Simulation summary

## Na₃TmSb₂ (space group Ia3̄)
the Hubbard-I limit (on PBEsol, with multiplets scaled to measurement) results
f-ion valence in the Hubbard-I approximation: 3
valence-band-to-f charge-transfer energy in the Hubbard-I approximation: 2.0 eV